DFT results

Cs<sub>3</sub>PS<sub>3</sub> (space group R3m, #160), -1.5% uniaxial strain parallel to [1-100] | PBEsol (remark: without LO-TO splitting) | highest Γ-point phonon frequency: 441 cm-1
InScN<sub>2</sub> (space group Pmm2, #25) | PBEsol | average electron effective mass: 0.31 mₑ
Hg3ZnSe2Te2 (space group Pmm2) | PET-OMat-S (machine-learned potential) | cell volume per atom: 31.9 A^3/atom
fluorite-type PtAl2 (space group Fm-3m), +3.38% shear strain between [001] and [110] | r²SCAN+rVV10 | near-Fermi-level density of states (DOS, window half-width ≈ 0.2 eV): 0.377 states/eV per atom | avg. Fermi velocity v<sub>F</sub>: 10.26 10⁵ m/s | energy relative to the unstrained structure: 3.039 meV per atom | τ<sub>shear</sub>: 1.610 GPa
CuIn3P2S2 (space group P-4m2) | TM | formation energy from the elements: -0.30 eV atom⁻¹
HfCa<sub>5</sub>BaO<sub>8</sub> (space group Immm, #71) | PBEsol | formation energy from the elements: -3.05 eV atom⁻¹
ClF<sub>3</sub> (space group Cmc2<sub>1</sub>, #36) | optB88-vdW | computed lowest direct bandgap: 2.674 eV
LaAuMgSb2 (space group P3m1) | HSE06 (remark: without LO-TO splitting) | highest Γ-point phonon frequency: 254 cm-1
GeC (space group P-6m2), -1% biaxial strain in the (0001) plane | HSEsol | computed energy band gap: 1.15 eV
Ti2Cu (space group I4/mmm) | LDA | near-Fermi-level density of states (DOS, window half-width ≈ 0.2 eV): 0.632 states/eV per atom | avg. Fermi velocity v<sub>F</sub>: 3.255 10⁵ m/s
Al<sub>2</sub>ZnCuBa<sub>2</sub> (space group P-6m2, #187) | HSE06 | computed energy band gap: 0.00 eV
SiTeH2 (space group Cm) | optB88-vdW | computed lowest direct bandgap: 2.038 eV
10H-SiC (space group P3m1, #156), at a pressure of 8 GPa | r2SCAN | computed energy band gap: 2.37 eV [expt.: SiC (6-layer polytype, P63mc) at ambient pressure: band gap 3.02 eV (optical)]
Ba<sub>4</sub>Ge<sub>3</sub>O<sub>10</sub> (space group I4/mmm, #139), -0.75% uniaxial strain parallel to [110] | r2SCAN | cell volume per atom: 13.1 A^3/atom
ZrInCsF<sub>6</sub> (space group C2, #5) | r2SCAN (remark: doubtful: it relaxed to a cell whose proportions differ from the given one's by over 8%) | formation energy from the elements: -3.33 eV atom⁻¹
Ga<sub>2</sub>In<sub>2</sub>P<sub>3</sub>As (space group Cmm2, #35), with the lattice vectors of In<sub>2</sub>Ga<sub>2</sub>P<sub>3</sub>Sb | PBEsol | computed energy band gap: 0.22 eV